When TlHSe (P-1) is calculated with PET-MAD-S 1.6+D3(BJ) (machine-learned potential), the V/N is 26.0 Å³/atom.

We ran r2SCAN+D4 on In$_2$Al$_3$As$_3$P$_2$ (R3m) (+1% biaxial strain parallel to (0001)) and found that its V/N is 24.1 Å³/atom.

When HfTiMnPt (P4mm) is calculated with PET-OMat-S (machine-learned potential), the V/N is 15.8 Å³/atom.

When ZrPdCuSn (F-43m) is calculated with GGA-PBEsol, the V/N is 16.9 Å³/atom.

We ran r2SCAN-L on Ca$_2$PtAuP$_2$ (Amm2) and found that its V/N is 20.5 Å³/atom.

When YPd$_2$Ge$_2$ (I4/mmm) (-0.5% [100] uniaxial strain) is calculated with r²SCAN, the V/N is 18.2 Å³/atom.

When ZnCdGeSe$_4$ (I-4) is calculated with GGA-PBEsol, the V/N is 25.7 Å³/atom.

In experiments on Ti2ReB2 (P4/mbm), the volume is 11.09 Å³/atom (diffraction). When Ti$_2$ReB$_2$ (P4/mbm) is calculated with r2SCAN+SOC, the V/N is 11.1 Å³/atom.

We ran SevenNet-0 (machine-learned potential) on MnVCo6In4 (C2/m) and found that its V/N is 14.2 Å³/atom.

Experiment gives Y2AlSi2 (Immm) a volume of 20.17 Å³/atom (diffraction). When Y$_2$AlSi$_2$ (Immm) is calculated with PET-OMAD-S (machine-learned potential), the V/N is 19.8 Å³/atom.

When TaNb2C3 (P-6m2) is calculated with GGA-PBEsol, the V/N is 11.3 Å³/atom.

When Ag$_2$AuTlTiO$_4$ (P-42m) is calculated with HSE12, the V/N is 20.5 Å³/atom.

When InGaNBi (P3m1) is calculated with PET-OMAD-S (machine-learned potential), the V/N is 21.7 Å³/atom.

When Ti$_2$Rh (I4/mmm) (-1% [001] uniaxial strain) is calculated with PET-MAD-S 1.6 (machine-learned potential), the V/N is 15.2 Å³/atom.

We ran HSE on Al$_3$NP$_2$ (P6$_3$mc) (7.5 GPa) and found that its V/N is 15.8 Å³/atom.

We ran r²SCAN on SrLaZn2Ga2 (P-3m1) and found that its V/N is 24.1 Å³/atom.

We ran HSE on Tl2SiSe3 (P-1) (-0.8% biaxial strain in the (001) plane) and found that its V/N is 31.1 Å³/atom.

We ran vdW-DF3-opt1 on ZnCuO$_2$ (P4/mmm) and found that its V/N is 9.5 Å³/atom.

When cadmium diarsenide (I4$_1$22) (-1.6% [001] uniaxial strain) is calculated with GGA-PBEsol, the V/N is 24.5 Å³/atom.

When NaBi$_2$TaO$_6$ (R3) is calculated with SevenNet-l3i5 (machine-learned potential), the V/N is 15.0 Å³/atom.

When Ga$_2$Hf$_2$O$_7$ (C2/m) is calculated with SevenNet-l3i5 (machine-learned potential), the V/N is 12.7 Å³/atom.

In experiments on unstrained LiNbO3 (R3c), the volume is 10.61 Å³/atom (293 K, diffraction). We ran GGA-PBEsol on ferroelectric LN (R3c) (+1.2% [0001] uniaxial strain) and found that its V/N is 10.6 Å³/atom.

When Na$_2$Mg$_2$PSb (P4mm) is calculated with GGA-PBEsol, the V/N is 24.0 Å³/atom.

Measurements on unstrained NiGe (Pnma) find a volume of 13.40 Å³/atom (diffraction). We ran rVV10 on nickel monogermanide (P4/nmm) (-1.5% biaxial strain parallel to (110)) and found that its V/N is 13.5 Å³/atom.

We ran HSE12 on Fe$_2$AuC (C2/m) (remark: doubtful) and found that its V/N is 12.7 Å³/atom.

When P$_2$Te$_2$S (R-3m) is calculated with rVV10, the V/N is 24.4 Å³/atom.

In the lab, Ni6BSi2 (P-62m) shows a volume of 10.38 Å³/atom (diffraction). When Ni$_6$BSi$_2$ (P-62m) is calculated with GGA-PBEsol, the V/N is 10.0 Å³/atom.

We ran GGA-PBEsol on WMoO4 (Cmmm) (-1.5% uniaxial strain along [001]) and found that its V/N is 10.8 Å³/atom.

When NbMo$_2$C$_2$ (R-3m) is calculated with SG4, the V/N is 11.7 Å³/atom.

When Na4OBr2 (I4/mmm) is measured, the volume is 21.77 Å³/atom (diffraction). We ran PET-MAD-S 1.6 (machine-learned potential) on Na$_4$OBr$_2$ (I4/mmm) and found that its V/N is 21.3 Å³/atom.

When RuNiGaMg (Pmmm) is calculated with r2SCAN+rVV10, the V/N is 13.2 Å³/atom.

When AlGaSe$_5$ (I-4) is calculated with PBEsol+D3(BJ), the V/N is 22.1 Å³/atom.